PBEsol+D3(BJ) run on tetragonal SrMgF4 (strontium magnesium tetrafluoride) in P4/mmm, tetragonal finished: hole mass (harmonic mean over directions) = 1.971 m_e
DFT (LDA) run on Cr in Im-3m finished: density of states within about 0.4 eV of the Fermi level = 0.718 states/eV per atom, Drude plasma energy (mean over directions) = 7.636 eV, resistivity times mean free path, ρλ (mean over directions) = 5.501 10⁻¹⁶ Ω m²
DFT-PBE run on TaNbN2 in Pmm2, 4 + 4 superlattice finished: mean electron mass = 0.52 electron masses
r2SCAN+rVV10 run on Ga2SeS, sheet, two layers, parallel, S over Se finished: theoretical smallest direct gap = 2.314 eV
DFT-PBE run on HfZrAlAsTe2 in Pmm2, 1 + 1 superlattice finished: density = 7.525 g/cm³, mean distance to the nearest neighbour = 2.832 Å, lattice constant a = 3.763 Å, lattice constant b = 3.768 Å, lattice constant c = 9.755 Å, mean distance from Zr to its 8 nearest neighbours = 2.924 Å
MACE-MPA-0 (machine-learned potential) run on rhombohedral CdZnC2O6 in R32, rhombohedral, superlattice, 2/2 stacking finished: shear modulus (Hill average) = 38.56 GPa, Young's modulus (Hill average) = 102.8 GPa, Poisson's ratio (Hill average) = 0.333, longitudinal speed of sound in a polycrystal = 5.832 km/s, transverse speed of sound in a polycrystal = 2.916 km/s, elastic Debye temperature = 439.2 K
HSE06@PBE run on Ga2AsP in P-4m2, 2 + 2 superlattice finished: theoretical band gap = 1.9 eV [observed: Ga2AsP (alloy, F-43m): band gap 2.0 eV (300 K)]
RPBE+D3(BJ) run on InTe, sheet, two layers, turned 180°, Te over In finished: electron affinity = 4.0 eV
r2SCAN+D4 run on AlInO3, 2D form (remark: doubtful) finished: electron affinity = 7.4 eV
GW (G0W0 from PBE) run on monoclinic TiSiN2O in Cc, monoclinic finished: theoretical band gap = 4.2 eV
EAM (force field) run on trigonal CuNi in P-3m1, trigonal finished: volume = 12 Å³ per atom
BLYP run on trigonal WMoN2 in P3m1, trigonal, superlattice, 2/2 stacking finished: density of states within about 0.4 eV of the Fermi level = 0.373 states/eV per atom
Stillinger-Weber (force field) run on Cd4TeSSe2 in P3m1, 3 + 3 superlattice finished: volume = 28 Å³ per atom
rev-vdW-DF2 run on monoclinic Sn4SSeTe2 in Pm, monoclinic finished: density = 5.952 g/cm³, mean distance to the nearest neighbour = 2.836 Å, lattice constant a = 4.634 Å, lattice constant b = 4.284 Å, lattice constant c = 11.82 Å, β of the conventional cell = 90.25 °
r2SCAN+D3(BJ) run on rhombohedral GaAlIn2O6 in R3, rhombohedral, superlattice, 1/1 stacking (remark: doubtful) finished: hole mass (harmonic mean over directions) = 1.686 m_e
DFT-PBEsol run on NbS2 (niobium disulphide), 2D form, 2L, parallel orientation, S eclipsing S finished: theoretical band gap = 0.0 eV